tetragonal FeSe
functional: BEEF-vdW
longitudinal speed of sound: 2.47 km/s
transverse speed of sound: 1.55 km/s
Debye temperature: 149 K
measured: Debye temperature = 223 K (in the orthorhombic phase below about 90 K, from the low-temperature heat capacity, on a single crystal)

antifluorite Li2Se (Fm-3m)
functional: DFT-HSE06
theoretical least direct gap: 4.42 eV

orthorhombic ScGdO3
functional: rev-vdW-DF2
remark: in its own antiferromagnetic order
net moment: 0.00 μB per atom

A15 V3Ge (Pm-3n)
functional: r²SCAN+D4
energy of formation: -0.40 eV per atom
measured: formation enthalpy = -141.2 kJ/mol (cubic, 298 K)